## hexagonal zinc sulfide, ε = +2.4% along [11-20], all other strain components zero
DFT-PBEsol results
computed electronic band gap: 2.03 eV
measured: unstrained ZnS (2H, P63mc): band gap = 3.91 eV (2 K, gap at Gamma)

## tetragonal yttrium platinum bismuthide (space group P42/mmc)
DFT-PBEsol results
volumetric mass density: 10.74 g/cm³
average nearest-neighbor distance ⟨dNN⟩: 2.919 angstrom
cell parameter a: 4.621 angstrom
lattice constant c: 7.136 angstrom
average distance from the Y site to its 10 nearest neighbors: 3.188 angstrom

## rhombohedral intermetallic RhPt (space group R-3m), +1.6% isotropic strain within the (0001) plane
PET-MAD-S 1.6 (machine-learned potential) results
atomic volume: 14.8 A^3/atom

## trigonal silicon diselenide (space group P3221)
DFT (LDA) results
bulk modulus B0: 32 GPa

## orthorhombic CSi3O8 (space group Fmm2)
PBE+rVV10L results
computed electronic band gap: 5.07 eV

## orthorhombic scandium hafnium oxide Sc2HfO5 (space group Cmc21), -3.6% axial strain in the [100] direction
DFT-r2SCAN results
electron effective mass: 1.61 m_e

## cubic strontium titanium tin oxide Sr2TiSnO6 (space group Fm-3m), -2% isotropic strain within the (001) plane
PET-MAD-S 1.6 (machine-learned potential) results
atomic volume: 12.3 A^3/atom

## rhombohedral antimony (space group R-3m)
MS2 results
atomic volume: 29.3 A^3/atom
measured: volume = 30.21 Å³/atom (299 K, diffraction)

## 19H-SiC (space group P3m1)
DFT-r2SCAN results
cell parameter a: 3.077 angstrom
lattice constant c: 47.87 angstrom
volumetric mass density: 3.223 g/cm³
average nearest-neighbor distance ⟨dNN⟩: 1.884 angstrom
measured: a = 3.08, c = 47.85 Å (19H); SiC (hexagonal, P63mc): density = 3.2 g/cm³ (300 K)

## tetragonal strontium iridium nickel oxide Sr2IrNiO6 (space group I4/m)
DFT-PBE results
atomic volume: 12.4 A^3/atom

## orthorhombic Ti4VCN4 (space group Immm), +1.6% biaxial strain parallel to (001), zero out-of-plane strain
MACE-MPA-0 (machine-learned potential) results
E(ε) − E(0): 9.681 meV/atom
⟨σ∥⟩ (tension positive): 9.911 GPa

## rhombohedral tantalum niobium carbide TaNb6C7 (space group R-3m), ε = +3% along [11-20], all other strain components zero
PET-MAD-S 1.6 (machine-learned potential) results
E(ε) − E(0): 11.77 meV/atom
applied uniaxial stress (σ > 0 for tension): 11.41 GPa

## Hf3Nb (space group Pmm2)
DFT-PBEsol results
electronic density of states near the Fermi level (within about 0.2 eV): 0.937 states/eV per atom
⟨vF⟩: 3.487 10⁵ m/s

## SrScCu10 (space group P6/mmm), -1.5% uniaxial strain along [0001]
PET-OMat-S (machine-learned potential) results
E(ε) − E(0): 1.306 meV/atom
applied uniaxial stress (σ > 0 for tension): -1.857 GPa

## vacancy-ordered double perovskite cesium hexachlorostannate (space group Fm-3m)
r2SCAN+SOC results
Hill-averaged shear modulus GH: 6.50 GPa
Young's modulus E in the Hill approximation: 16.45 GPa
elastic constant C11: 18.18 GPa
elastic constant C12: 8.47 GPa
elastic constant C44: 7.89 GPa

## Li4Cl3Br (space group R-3m), at 4 GPa
DFT-HSE06 results
computed electronic band gap: 6.73 eV

## θ-Ni2Si (space group P63/mmc)
DFT-PBE results
electronic density of states near the Fermi level (within about 0.2 eV): 0.561 states/eV per atom

## AlN, sheet
DFT-PBE results
mean in-plane stiffness (2D Young's modulus): 114.3 N/m

## orthorhombic lead zirconium titanium oxide Pb3ZrTi2O9 (space group Cmmm), P = 2 GPa
DFT-r2SCAN results
electron effective mass: 0.75 m_e

## Pb2Si3C3Sn2 (space group R3m)
DFT (LDA) results
atomic volume: 17.7 A^3/atom

## trigonal lead zirconium tin oxide Pb3ZrSn2O9 (space group P-3m1)
DFT-PBE results
electron effective mass: 0.32 m_e

## Ca4ZnO5 (space group R-3m)
SevenNet-l3i5 (machine-learned potential) results
Hill-averaged shear modulus GH: 40.12 GPa
Young's modulus E in the Hill approximation: 107.4 GPa
elastic constant C11: 173.6 GPa
elastic constant C12: 95.97 GPa
elastic constant C13: 64.59 GPa
elastic constant C33: 198.7 GPa

## monoclinic SnSi3O8 (space group C2)
DFT-PBE results
remark: doubtful
direction-averaged hole mass mh (harmonic mean): 4.746 m_e

## trigonal Sc2GeSb2Se7 (space group P-3m1)
DFT-PBEsol results
direction-averaged hole mass mh (harmonic mean): 0.715 m_e

## orthorhombic intermetallic Cu4In3Sn (space group Pmm2), -2% axial strain in the [100] direction
DFT-PBE results
largest Sn–ligand distance in the first coordination shell: 2.820 angstrom
average lateral strain: 0.645 %

## cubic intermetallic NiCu7 (space group Fm-3m)
EAM (force field) results
atomic volume: 11.8 A^3/atom

## orthorhombic intermetallic ErNiAl4 (space group Cmcm)
DFT-PBE results
cell parameter a: 4.047 angstrom
cell length b: 15.29 angstrom
lattice constant c: 6.630 angstrom

## rhombohedral intermetallic In5Sn (space group R32), -2% isotropic strain within the (0001) plane
DFT (LDA) results
remark: doubtful: the k-mesh, or the interpolation on it, may be too coarse
electronic density of states near the Fermi level (within about 0.2 eV): 0.522 states/eV per atom

## tetragonal CsPbClBr2 (space group P4/mmm), -3% axial strain in the [100] direction
DFT-PBE results
computed minimum vertical band gap: 1.513 eV
measured: unstrained CsPbClBr2 (alloy, Pnma): band gap = 2.59 eV

## tetragonal intermetallic Fe2Co2PtNi (space group P4mm), -2.4% isotropic strain within the (001) plane
DFT-PBE results
magnetic moment per atom: 1.66 μB/atom

## hexagonal titanium aluminum nitride Ti2AlN (space group P63/mmc)
DFT-PBEsol results
cell parameter a: 2.965 angstrom
lattice constant c: 13.52 angstrom
volumetric mass density: 4.412 g/cm³
average nearest-neighbor distance ⟨dNN⟩: 2.250 angstrom
shortest N–X distance (X in the first shell): 2.063 angstrom
largest N–ligand distance in the first coordination shell: 2.063 angstrom
measured: a = 2.994 Å (hexagonal H phase), density = 4.31 g/cm³ (H phase, 298 K, from X-ray lattice parameters)

## CuAu-ordered Ga2PAs (space group P-4m2), -1% biaxial strain in the (001) plane
HSE06@PBE results
computed minimum vertical band gap: 1.983 eV
measured: GaP0.5As0.5 (alloy, F-43m): smallest direct gap = 2.04 eV (polycrystal, 1e+17 carriers per cm³, 300 K, electroreflectance)